With vdW-DF-C09, we obtain for Hf$_{Y}$ in InYSe$_{2}$ [No. 166] (on 1 of 7 sublattice sites) (remark: doubtful: the moment doesn't fit the electron count, so bands are partly filled on this k-mesh) a cell spin magnetic moment of 0.776 μB and a largest atomic spin magnetic moment of 0.220 μB. Calculations on the (110) surface of Pt5Al [P4/mmm] (9.8 Å film) with LDA+SOC (remark: doubtful: it includes the strain energy of another functional's geometry) yield a surface energy γ of 2.25 J/m2. Calculations on In substituting for Zn in La2Rh3ZnP4 [P-4m2] (1 in 4) with HSEsol yield a DOS within ~0.4 eV of E$_{F}$ of 0.248 states/eV per atom. Calculations on a (11$\bar{2}$0)-oriented surface of GaHf$_{2}$N [No. 166] (4.8 Å thick film) with BLYP yield a WF of 2.77 eV. With GGA-PBEsol, we obtain for Ca4Ag3Bi [R-3m] a theoretical band gap of 0.00 eV. With r2SCAN+SOC, we obtain for Se substituting for P in HfZrAsP [P63mc] (1 in 8) a DOS within ~0.4 eV of E$_{F}$ of 0.279 states/eV per atom. With r2SCAN meta-GGA, we obtain for CuPtMg$_{4}$ [No. 97] a formation energy from the elements of -0.43 eV/atom. With HISS, we obtain for the potassium titanium chloride K3TiCl6 [R-3] a largest atomic spin magnetic moment of 0.892 μB. With GGA-PBEsol, we obtain for V$_{C}^{0}$ (next to 1 Hf, 4 Nb and 1 Ta) in NbTaHfC$_{3}$ [No. 99] (48 atoms/cell) a DOS within ~0.4 eV of E$_{F}$ of 0.296 states/eV per atom. Calculations on Zn$_{Mn}$ in SnRuMnTi [No. 216] (on 1 of 8 sublattice sites) with AM05 yield a DOS within ~0.4 eV of E$_{F}$ of 0.731 states/eV per atom, a spin polarization ratio near the Fermi energy of -38.51 %, a cell spin magnetic moment of 4.945 μB and a largest atomic spin magnetic moment of 2.752 μB. Calculations on a neutral Zr vacancy (site 2 of 3) in Hf3Zr5N8 [P-1] (32-atom cell) with HSE12 yield a DOS within ~0.4 eV of E$_{F}$ of 0.217 states/eV per atom. With PBEsol+DMFT, we obtain for TiHf$_{5}$N$_{5}$ [No. 12] a theoretical band gap of 0.00 eV. With GGA-PBEsol, we obtain for InSiO$_{3}$ [No. 162] a harmonic average of the effective mass of holes over crystal directions of 0.531 m₀, a G$_{VRH}$ of 52.67 GPa, a Young's modulus E in the Hill approximation of 138.8 GPa, an elastic tensor component C$_{11}$ of 277.3 GPa and an elastic tensor component C$_{12}$ of 93.34 GPa. Calculations on a (11$\bar{2}$0)-oriented surface of Ni$_{6}$Pd [No. 166] (3.8 Å thick film) with DFT-LDA (remark: doubtful: it includes the strain energy of another functional's geometry) yield a surface energy γ of 2.93 J/m2. Calculations on rocksalt AgBr with PET-MAD-S 1.6 (machine-learned potential) yield a volume of 24.3 Å³ per atom. When AgBr (Fm-3m) is measured, the volume is 24.07 Å³/atom (diffraction). With PBEsol+DMFT, we obtain for Sn$_{Nb}^{0}$ (next to 6 Sn and 8 V) in Sn$_{2}$V$_{4}$Nb$_{3}$ [No. 164] (36 atoms/cell) a largest long-lived d-shell local moment in the paramagnetic state of 0.571 μB and an instantaneous d-shell moment (maximum over sites) of 2.034 μB. With r2SCAN meta-GGA, we obtain for a (10$\bar{1}$1)-oriented surface of TaTi$_{2}$ [No. 191] (9.1 Å thick film) an average distance from each atom to its closest neighbor of 2.680 Å and a film thickness measured between the outermost atomic centers of 6.941 Å. Calculations on a (1 0 0)-oriented surface of tetragonal CsAuBr3 perovskite [I4/mmm] (7.6 Å thick film) with WC (remark: doubtful: it includes the strain energy of another functional's geometry) yield a surface energy γ of 0.15 J/m2. Calculations on a neutral Si vacancy (next to 6 Si, 2 Ti, 2 V and 2 Zr) in ZrTiV2Si8 [P1] (36-atom cell, from the pure elements) with PET-OMat-S (machine-learned potential) yield an E$_{form}$ of 0.60 eV. With r2SCAN meta-GGA, we obtain for ZrGe2N4 [Cc] a theoretical largest gap near E$_{F}$ of 1.871 eV and a theoretical electronic gap between occupied and empty levels of 1.871 eV. Calculations on Li$_{Sn}$ in 2H-SnS$_{2}$ (doped with 16.7% lithium) with r2SCAN+rVV10 yield a cell spin magnetic moment of 3 μB and a largest atomic spin magnetic moment of 0.390 μB. Calculations on Zn$_{3}$CuNb$_{2}$ [No. 194] with MACE-MPA-0 (machine-learned potential) (remark: without LO-TO splitting) yield a highest Γ-point phonon frequency of 287 1/cm. Calculations on Co3RhNi4Cu6 [Pm] with BEEF-vdW (remark: doubtful: it includes the strain energy of another functional's geometry) yield a formation energy from the elements of 0.08 eV/atom. Calculations on PrMo2Si2C [P4/mmm] with PET-OMat-S (machine-learned potential) yield a volume of 16.3 Å³ per atom. Experiment gives it a volume of 16.01 Å³/atom (295 K, diffraction).